Computed values

compound & space group & case & method & remark & result & experiment \\
\hline
1T-MnTe$_2$ & - & - & PET-OMat-S (machine-learned potential) & doubtful: it includes the strain energy of another functional's geometry & energy relative to the Pa-3 structure -84.13 meV/atom & - \\
magnesium tin nitride MgSnN$_2$ & P3m1, No. 156 & - & LAK & - & calculated band gap 0.26 eV & MgSnN2 (alloy, Fm-3m): band gap 2.3 eV \\
wurtzite CdS & - & +2% [11$\bar{2}$0] uniaxial strain & DFT (PBEsol) & - & mean transverse strain -0.746 % & - \\
1T-IrTe$_2$ & - & +3% biaxial strain parallel to (0001), zero out-of-plane strain & PBE+D3(BJ) & - & lowest optical phonon at the zone centre (negative if imaginary) 108.3 cm⁻¹ & - \\
Mn$_2$AsCl & P4mm, No. 99 & ε$_{biax}$ = +2.4% in the (001) plane & DFT-LDA & - & largest spin moment on one atom 3.369 μB & - \\
cubic perovskite RuBaO$_3$ & - & at 4 gigapascals & DFT-LDA & - & lowest optical phonon at the zone centre (negative if imaginary) 158.8 cm⁻¹ & - \\
niobium carbide NbC & P6$_3$mc, No. 186 & - & WC & - & density of states within about 0.4 eV of the Fermi level 0.514 states/eV per atom & - \\
GaHg intermetallic & P2$_1$3, No. 198 & +2% [001] uniaxial strain & PET-OMAD-S (machine-learned potential) & doubtful & volume 21.1 Å³/atom & - \\